DFT results

crystal & symmetry & system & functional & remark & result & expt. \\
\hline
In7GaSe6S2 & P1 & - & r²SCAN+D3(BJ) & - & calculated largest gap near E$_{F}$ 0.932 eV; calculated E$_{gap}$ (HOMO-LUMO) 0.932 eV & - \\
Sr2SnO4 & Cmce & - & HSE06 & - & calculated largest gap near E$_{F}$ 4.678 eV; calculated E$_{gap}$ (HOMO-LUMO) 4.678 eV & optical gap 4.6 eV (roughly, at an unstated temperature, by optical absorption) \\
orthorhombic LiNb$_{3}$O$_{8}$ (lithium triniobate) & Cmcm, #63 & Pt$_{Li}$ defect, 1 of 4 replaced & HSE06 & - & calculated largest gap near E$_{F}$ 2.701 eV; calculated E$_{gap}$ (HOMO-LUMO) 0.000 eV & undoped LiNb3O8 (P21/c): band gap 3.71 eV (powder, diffuse reflectance) \\
triclinic Cs$_{2}$Hg$_{3}$Ge$_{2}$S$_{8}$ & P$\bar{1}$, #2 & - & RS-DDH & - & calculated largest gap near E$_{F}$ 3.377 eV; calculated E$_{gap}$ (HOMO-LUMO) 3.377 eV & - \\
Hg5Zn3Te8 & P1 & Al substituting for Zn (site 2 of 3), 1 in 6 & HSE06 & - & calculated largest gap near E$_{F}$ 0.404 eV; calculated E$_{gap}$ (HOMO-LUMO) 0.000 eV & - \\
monoclinic ordered MgSiP$_{1.5}$As$_{0.5}$ & C2, #5 & Sb$_{As}$ defect, 1 of 8 replaced & r²SCANh & - & calculated largest gap near E$_{F}$ 1.956 eV; calculated E$_{gap}$ (HOMO-LUMO) 1.956 eV & - \\
triclinic CaPb$_{3}$Zr$_{4}$O$_{12}$ & P1, #1 & neutral V$_{Zr}$ defect (site 2 of 4), supercell of 40 atoms & GGA-PBEsol & doubtful & calculated largest gap near E$_{F}$ 1.749 eV & - \\
tetragonal MgGeP$_{2}$ (magnesium germanium phosphide) & P$\bar{4}$m2, #115 & neutral V$_{P}$ defect, supercell of 32 atoms & MS0 & - & calculated largest gap near E$_{F}$ 0.353 eV; calculated E$_{gap}$ (HOMO-LUMO) 0.000 eV & undoped MgGeP2 (sphalerite, F-43m): band gap 2.0 eV \\
GaAlSe2 & - & Bi substituting for Se (next to 3 Ga) in a sheet, 12.5% Bi & HSE06 & - & calculated largest gap near E$_{F}$ 1.286 eV; calculated E$_{gap}$ (HOMO-LUMO) 0.000 eV & - \\
trigonal ordered ZnS$_{0.25}$Se$_{0.75}$ & P3m1, #156 & neutral V$_{Se}$ defect (site 2 of 3), supercell of 32 atoms & HSE06 & - & calculated largest gap near E$_{F}$ 2.055 eV; calculated E$_{gap}$ (HOMO-LUMO) 2.055 eV & - \\
hexagonal Ni$_{2}$Mo$_{3}$O$_{8}$ & P6$_{3}$mc, #186 & Au$_{Ni}$ defect (6-fold site), 1 of 4 replaced & LDA & doubtful: the moment doesn't fit the electron count, so bands are partly filled on this k-mesh & calculated largest gap near E$_{F}$ 0.210 eV; calculated E$_{gap}$ (HOMO-LUMO) 0.000 eV & undoped Ni2Mo3O8 (polar hexagonal A2Mo3O8 (kamiokite type), P63mc): band gap 1.7 eV (single crystal, optical transmittance) \\
rhombohedral MgZn$_{6}$Se$_{7}$ & R3m, #160 & neutral V$_{Zn}$ defect (site 3 of 6), supercell of 42 atoms & TM & - & calculated largest gap near E$_{F}$ 1.387 eV; calculated E$_{gap}$ (HOMO-LUMO) 0.000 eV & - \\
ilmenite-type LiNbO3 & R-3 & Fe substituting for Li, 1 in 8 & mBEEF & - & calculated largest gap near E$_{F}$ 1.741 eV; calculated E$_{gap}$ (HOMO-LUMO) 0.000 eV & undoped LiNbO3 (R3c): optical gap 3.78 eV (single crystal, indirect, non-reduced crystal, optical absorption) \\
trigonal Cd$_{5}$ZnS$_{4}$Se$_{2}$ & P3m1, #156 & - & vdW-DF3-opt2 & - & calculated largest gap near E$_{F}$ 0.478 eV; calculated E$_{gap}$ (HOMO-LUMO) 0.478 eV & - \\
monoclinic ordered CdS$_{0.25}$Se$_{0.75}$ & Pm, #6 & neutral V$_{Se}$ defect (site 6 of 6), supercell of 32 atoms & HSE12 & - & calculated largest gap near E$_{F}$ 1.989 eV; calculated E$_{gap}$ (HOMO-LUMO) 1.989 eV & - \\
trigonal BiGaTeO$_{6}$ & P312, #149 & Zn$_{Ga}$ defect, 1 of 6 replaced & r²SCAN & - & calculated largest gap near E$_{F}$ 2.776 eV; calculated E$_{gap}$ (HOMO-LUMO) 0.000 eV & undoped BiGaTeO6 (P312): band gap 3.49 eV (298 K, UV-vis diffuse reflectance) \\
Sr4Hf3ZrO12 & P-1 & As substituting for O (site 6 of 6), 1 in 24 & HSE06 & - & calculated largest gap near E$_{F}$ 2.124 eV; calculated E$_{gap}$ (HOMO-LUMO) 1.454 eV; total spin moment per cell 1 μ_B; highest spin moment of any atom 0.446 μ_B & - \\
monoclinic MgB$_{7}$ (magnesium heptaboride) & C2/m, #12 & Sb$_{Mg}$ defect (12-fold site), 1 of 8 replaced & HSE06 & doubtful & calculated largest gap near E$_{F}$ 0.694 eV & undoped MgB7 (Imma): band gap 1.9 eV (single crystal, UV-vis spectroscopy) \\
Ge3SiO8 & C2 & - & HSE06@PBE & - & calculated largest gap near E$_{F}$ 5.818 eV; calculated E$_{gap}$ (HOMO-LUMO) 5.818 eV & - \\
rhombohedral KICl$_{2}$ (potassium dichloroiodate(I)) & R$\bar{3}$m, #166 & Se$_{I}$ defect, 1 of 7 replaced & HSE06 & doubtful: the run may have ended in a false, metastable or unconverged electronic or spin state & calculated largest gap near E$_{F}$ 1.889 eV; calculated E$_{gap}$ (HOMO-LUMO) 0.000 eV & - \\
rhombohedral Mg$_{2}$ScSbO$_{6}$ & R3, #146 & - & GW (G0W0@r²SCAN) & - & calculated largest gap near E$_{F}$ 6.296 eV; calculated E$_{gap}$ (HOMO-LUMO) 6.296 eV & - \\
rhombohedral aluminium carbide & - & F$_{C}$ defect (6-fold site), 1 of 21 replaced & PBEsol+D3(BJ) & - & calculated largest gap near E$_{F}$ 1.288 eV; calculated E$_{gap}$ (HOMO-LUMO) 0.000 eV & undoped Al4C3 (R-3m): band gap 2.3 eV (single crystal, optical absorption) \\
trirutile Ta$_{2}$VO$_{6}$ & - & W$_{Ta}$ defect, 1 of 8 replaced & r²SCANh & not the ground state & calculated largest gap near E$_{F}$ 0.747 eV; calculated E$_{gap}$ (HOMO-LUMO) 0.747 eV; total spin moment per cell 11 μ_B; highest spin moment of any atom 2.511 μ_B & - \\
monoclinic MgH$_{4}$O$_{2}$At$_{2}$ & C2/m, #12 & S$_{O}$ defect, 1 of 8 replaced & HSE06 & - & calculated largest gap near E$_{F}$ 3.523 eV; calculated E$_{gap}$ (HOMO-LUMO) 3.523 eV & - \\